[PBEsol+D3(BJ)] Cu2Bi2O2SSe (P4mm), ε_[001] = -1.2%, uniaxial: calculated electronic band gap = 0.52 eV [experimental value: unstrained BiCuOS0.5Se0.5 (alloy, P4/nmm): band gap = 0.89 eV (infrared diffuse reflectance)]
[r²SCAN] SrMg2As2O8 (R-3): calculated electronic band gap = 4.39 eV